TM gives W substituting for Mo in Sr2MoO5 (space group C2/m) (1 in 4) a theoretical widest band gap in the vicinity of the Fermi level of 2.644 eV and a theoretical HOMO-LUMO energy gap ΔE$_{HL}$ of 2.644 eV.

M08-SO predicts that ordered HgS$_{0.25}$Se$_{0.75}$ (space group Pmn2$_{1}$) (remark: doubtful: the k-mesh, or the interpolation on it, may be too coarse) has a theoretical widest band gap in the vicinity of the Fermi level of 2.081 eV and a theoretical HOMO-LUMO energy gap ΔE$_{HL}$ of 2.081 eV.

DFT (PBEsol) predicts that S substituting for O (4-fold site) in SrAuO2 (space group C2/m) (1 in 12) has a theoretical widest band gap in the vicinity of the Fermi level of 1.273 eV and a theoretical HOMO-LUMO energy gap ΔE$_{HL}$ of 1.273 eV.

r2SCAN meta-GGA gives a V$_{N}^{×}$ center (next to 5 Sc and 1 Y) in Y$_{2}$Sc$_{4}$InN$_{7}$ (yttrium scandium indium nitride) (space group C2/m) (42-atom simulation cell) a theoretical widest band gap in the vicinity of the Fermi level of 0.933 eV and a theoretical HOMO-LUMO energy gap ΔE$_{HL}$ of 0.000 eV.

HSE06 hybrid DFT gives an In$_{Sc}^{×}$ center (site 4 of 4) in Sc$_{4}$In$_{2}$AlN$_{7}$ (scandium indium aluminum nitride) (space group Imm2) (28-atom simulation cell) a theoretical widest band gap in the vicinity of the Fermi level of 2.608 eV and a theoretical HOMO-LUMO energy gap ΔE$_{HL}$ of 2.608 eV.

DFT (PBEsol) gives a V$_{Pb}^{×}$ center (next to 3 S and 3 Te) in Pb$_{4}$CdSTe$_{4}$ (space group P$\bar{1}$) (30-atom simulation cell) (remark: doubtful: it relaxed to a cell whose proportions differ from the given one's by over 8%) a theoretical widest band gap in the vicinity of the Fermi level of 0.766 eV and a theoretical HOMO-LUMO energy gap ΔE$_{HL}$ of 0.000 eV.

DFT-LDA gives a Nb$_{Zr}$ center in Cs$_{2}$ZrSe$_{3}$ (cesium zirconium selenide) (space group Cmcm) (1/4 substitution) (remark: doubtful) a theoretical widest band gap in the vicinity of the Fermi level of 0.977 eV.

DFT-LDA predicts that a neutral Se vacancy (site 2 of 5) in Ga6Se5S (space group P3m1) (36-atom cell) has a theoretical widest band gap in the vicinity of the Fermi level of 0.397 eV and a theoretical HOMO-LUMO energy gap ΔE$_{HL}$ of 0.397 eV.

HSE06 hybrid DFT gives SrYCuSe$_{3}$ (strontium yttrium copper selenide) (space group P2$_{1}$/m) a theoretical widest band gap in the vicinity of the Fermi level of 1.550 eV and a theoretical HOMO-LUMO energy gap ΔE$_{HL}$ of 1.550 eV.

HSE06+D3(BJ) predicts that a S$_{Cl}$ center in ordered ZrBr$_{1.5}$Cl$_{1.5}$ (space group P$\bar{6}$2m) (1/9 substitution) (remark: doubtful: the cells may differ in a second way, such as a distortion that only some of them made, so their differences needn't come from the stated change) has a theoretical widest band gap in the vicinity of the Fermi level of 0.875 eV and a theoretical HOMO-LUMO energy gap ΔE$_{HL}$ of 0.000 eV.

mBEEF predicts that a Ga$_{Si}$ center in wurtz-stannite Ag$_{2}$ZnSiS$_{4}$ (1/4 substitution) has a theoretical widest band gap in the vicinity of the Fermi level of 2.089 eV and a theoretical HOMO-LUMO energy gap ΔE$_{HL}$ of 0.000 eV. Experimentally, undoped Ag2ZnSiS4 (Pc) has an optical gap of 3.28 eV (at an unstated temperature, by diffuse reflectance spectroscopy).

HISS gives a Bi$_{Sn}$ center in a sheet of SnTeS$_{4}$ (1/12 substitution) a theoretical widest band gap in the vicinity of the Fermi level of 1.534 eV and a highest spin moment of any atom of 0.062 μ_B.